DFT results

We ran r2SCAN+rVV10 on the (100) surface of Ag3 Se8 Sn4 (space group C2/m) and found that its work function Φ is 4.90 eV.
We ran r²SCAN on Ni2TiIn (space group Fm-3m) and found that its mean E_vac for a set of vacancies is 0.86 eV.
When the (105) surface of As2 Ba2 Mn1 O2 Zn2 (space group I4/mmm) is calculated with r²SCAN (remark: on (105), with the saddle 0.42 eV below the gas), the DFT-r2SCAN reaction barrier for NH3 dissociation starting from the free molecule and clean surface is 0.00 eV.
We ran HSE06 on V3Si2O8 (space group P21/c) and found that its highest magnetic moment on any atom is 2.22 μB, its J_s is 0.00 T and its min(E_non-FM) − E_FM is -14 meV per magnetic atom.
When Tl2ZrS3 (space group P21/m) is calculated with r2SCAN+rVV10, the magnetic moment is 0.00 μ_B/atom.
Measurements on F6 Ni1 Pb1 (R-3) find a volume of 13.71 Å³/atom (diffraction). We ran HSE06 on F6 Ni1 Pb1 (space group R-3) and found that its volume is 14.5 Å³ per atom.
In experiments on Se4 Sn1 Sr1 Zn1 (orthorhombic), the band gap is 2.14 eV. When Se4 Sn1 Sr1 Zn1 (space group Ama2) is calculated with HSE06, the calculated smallest direct band-gap energy E_g,dir is 2.68 eV and the calculated E_g (with SOC) is 2.56 eV.
We ran r²SCAN on the (11-20) surface of Al12 Pt7 Sr2 (space group P-6) (slab: large) and found that its carbon adsorption energy calculated with the r²SCAN functional is 3.065 eV.
When O48 Pb1 Sr7 Ta16 (space group Cm) is calculated with r2SCANh, the formation energy is -3.24 eV/atom.
When Bi1 S3 Sc1 (space group Pnma) is calculated with r2SCAN+rVV10, the formation energy is -1.33 eV/atom.
When the (10-10) surface of ZnTi4N3 (space group P63/mmc) is calculated with RPBE, the RPBE adsorption energy of O is -2.346 eV.
We ran r2SCAN+rVV10 on As1 Cu1 Ge1 Te1 (space group Pmn2_1) and found that its D_calc is 5.85 g cm⁻³, its formation energy ΔE_cp relative to the most competing phases is 15 meV atom⁻¹, its E_coh is 3.50 eV/atom and its D(E_F) is 0.15 per eV per atom.
We ran HSE06 on Li2HgSiO4 (space group I-42m) and found that its calculated band gap E_g is 2.74 eV.
We ran r²SCAN on the (110) surface of Ca3AlO (space group Pm-3m) and found that its work function Φ is 2.45 eV.
When the (0001) surface of Cu1 Pt2 Sn4 (space group R-3m) is calculated with r2SCAN+rVV10, the surface energy per unit area is 0.96 J m-2.
When the (010) surface of Ca2 Pt1 Ra1 (space group Cmcm) is calculated with r²SCAN, the hydrogen adsorption energy calculated with the r²SCAN functional is -0.59 eV, the ΔE_CO* (r2SCAN) is -1.653 eV and the r2SCAN adsorption energy of H relative to that of CO is 1.06 eV.
When CuCd2AlTe4 (space group I-42m) is calculated with r²SCAN, the magnetic moment is 0.00 μ_B/atom.
We ran r²SCAN on the (001) surface of V20PtSi4C7 (space group Cmm2) and found that its surface energy per unit area is 2.42 J m-2.
We ran DD-r2SCANH with spin-orbit coupling on Cd4 Hg1 S1 Se4 (space group Imm2) and found that its calculated band gap E_g is 1.38 eV.
We ran r2SCAN+rVV10 on Al2 Sn1 Te1 (space group P-4m2) and found that its magnetic moment is 0.00 μ_B/atom.
We ran r²SCAN on the (103) surface of ZrVMo (space group Imma) and found that its work function Φ is 3.69 eV.
When Nb5 Pd2 (space group I4/mmm) is calculated with r2SCAN+rVV10, the volume is 17.0 Å³ per atom.
When O4 Pt1 V1 (space group I4_1md) is calculated with r²SCAN, the B_0 is 262 GPa.
When Na2 S3 Zr1 (space group C2/m) is calculated with r2SCAN+rVV10, the formation energy is -1.72 eV/atom.